Calculated properties

## wurtzite ZnTe in P63mc
DFT-PBEsol results
lattice constant a: 4.280 Å
lattice constant c: 7.046 Å
measured: a = 4.31, c = 7.09 Å (wurtzite, 298 K)

## Sr₂K₅Sb₃ in Fmmm, rubidium on the potassium site (12-fold site), on 1 of 15 sublattice sites
DFT-PBE results
lattice constant a: 8.142 Å
lattice constant b: 8.146 Å
lattice constant c: 25.89 Å
mean distance from the doped site to its 12 nearest neighbours: 3.878 Å
change in volume per atom: 0.360 %

## Pb₂K in Fd3̄m
DFT-PBE results
lattice constant a: 9.586 Å

## Sn₃TiS₄Se₄ in Cm, phosphorus on the sulfur site (site 2 of 3), doped with 25% phosphorus
DFT-r2SCAN results
lattice constant a: 13.26 Å
lattice constant b: 7.886 Å
lattice constant c: 7.738 Å
mean distance from the doped site to its 3 nearest neighbours: 2.301 Å
change in volume per atom: 13.03 %

## B1 yttrium monobismuthide
DFT-PBEsol results
lattice constant a: 6.238 Å
measured: a = 6.261 Å

## hafnium(IV) carbide in I4/mmm, nitrogen on the carbon site, -0.8% biaxial strain in the (001) plane, 1/16 doping
DFT-PBE results
lattice constant a: 3.260 Å
lattice constant c: 4.655 Å
mean distance from the doped site to its 6 nearest neighbours: 2.319 Å
change in volume per atom: -0.173 %

## Al₃InC₃ in P6̄m2, arsenic on the carbon site (4-fold site), on 1 of 12 sublattice sites
DFT-PBEsol results
lattice constant a: 3.441 Å
lattice constant c: 9.623 Å
mean distance from the doped site to its 4 nearest neighbours: 2.396 Å
change in volume per atom: 4.268 %

## zinc-blende GaSb in F-43m
DFT-PBE results
lattice constant a: 6.215 Å
measured: a = 6.094 Å (300 K)

## MnNiSeTe in P3m1
DFT-PBE results
lattice constant a: 3.894 Å
lattice constant c: 5.738 Å
density: 7.055 g/cm³
mean distance to the nearest neighbour: 2.624 Å
shortest distance between two atoms: 2.607 Å

## WTaN₂ in Pmm2, fluorine on the nitrogen site (next to 4 Ta and 2 W), doped with 25% fluorine
DFT-PBEsol results
lattice constant a: 2.937 Å
lattice constant b: 2.848 Å
lattice constant c: 5.240 Å
mean distance from the doped site to its 6 nearest neighbours: 2.362 Å
change in volume per atom: 6.066 %

## MgGeN2 in P3m1, Sb substituting for Ge, under -0.5% of biaxial strain in the (0001) plane (on the ordered crystal's own axes), 1 in 9
DFT-PBE results
lattice constant a: 3.228 Å
lattice constant c: 5.464 Å
mean distance from the doped site to its nearest neighbour: 1.944 Å
change in volume per atom: 0.776 %

## Tc₂ThSi₂ in I4/mmm, biaxially strained by +1.6% in the ordered crystal's own (001) plane
DFT-PBEsol results
lattice constant a: 4.259 Å
lattice constant c: 9.627 Å

## Sn₂GeSi in P4̄m2
DFT-PBEsol results
lattice constant a: 4.279 Å
lattice constant c: 6.059 Å

## VAlC₂ in P3m1
DFT-PBEsol results
lattice constant a: 3.397 Å
lattice constant c: 8.369 Å

## cubic TaSrO₃
DFT-PBEsol results
lattice constant a: 4.023 Å
density: 8.075 g/cm³
mean distance to the nearest neighbour: 2.178 Å
mean distance from Ta to its 6 nearest neighbours: 2.011 Å
measured: TaSrO3 (Pm-3m): a = 4.05 Å (film, 74 nm, FFT of cross-sectional TEM image)

## Bi₂In₂Eu in P3̄m1
DFT-PBEsol results
lattice constant a: 5.301 Å
lattice constant c: 6.519 Å
density: 8.367 g/cm³
mean distance to the nearest neighbour: 3.148 Å
shortest distance between two atoms: 3.057 Å

## Li4Fe4PAs3 in Amm2, Au substituting for Li (next to 5 As and 4 Fe), 12.5% Au
DFT-PBEsol results
lattice constant a: 3.717 Å
lattice constant b: 7.433 Å
lattice constant c: 12.04 Å
mean distance from the doped site to its 9 nearest neighbours: 2.779 Å
change in volume per atom: 0.382 %

## cobalt(II,III) sulfide in I4₁/amd, zinc on the cobalt site (4-fold site), on 1 of 12 sublattice sites
DFT-PBE results
lattice constant a: 6.634 Å
lattice constant c: 9.375 Å
mean distance from the doped site to its 4 nearest neighbours: 2.307 Å
change in volume per atom: 3.014 %

## lead zirconate titanate 50/50 in P4mm, bismuth on the lead site, on 1 of 6 sublattice sites
DFT-PBEsol results
lattice constant a: 5.650 Å
lattice constant c: 4.251 Å
mean distance from the doped site to its 4 nearest neighbours: 2.336 Å
change in volume per atom: 0.290 %

## Ga₄Te₃S in P3m1, arsenic on the tellurium site (site 3 of 3), doped with 8.33% arsenic
PBE+D3(BJ) results
lattice constant a: 3.974 Å
lattice constant c: 16.02 Å
mean distance from the doped site to its 3 nearest neighbours: 2.441 Å
change in volume per atom: -1.543 %

## GaB₄N₃P₂ in R3m, zinc on the gallium site, on 1 of 4 sublattice sites
DFT-PBEsol results
lattice constant a: 2.946 Å
lattice constant c: 36.97 Å
mean distance from the doped site to its 3 nearest neighbours: 1.926 Å
change in volume per atom: -0.335 %

## SiGe in Pmna, phosphorus on the germanium site, biaxial ε∥ = -3% on (001), 25% P
DFT-PBEsol results
lattice constant a: 3.813 Å
lattice constant b: 7.626 Å
lattice constant c: 5.572 Å
mean distance from the doped site to its 4 nearest neighbours: 2.357 Å
change in volume per atom: -1.929 %

## InGaSeTe in P1, Br substituting for Te (site 1 of 2), 1 in 8
PBE+D3(BJ) results
lattice constant a: 4.012 Å
lattice constant b: 7.108 Å
lattice constant c: 8.879 Å
mean distance from the doped site to its 3 nearest neighbours: 2.793 Å
change in volume per atom: -0.174 %

## Ge3Si in P3m1, P substituting for Si (site 2 of 2), 25% P
DFT-r2SCAN results
lattice constant a: 3.988 Å
lattice constant c: 12.84 Å
mean distance from the doped site to its 4 nearest neighbours: 2.392 Å
change in volume per atom: 0.497 %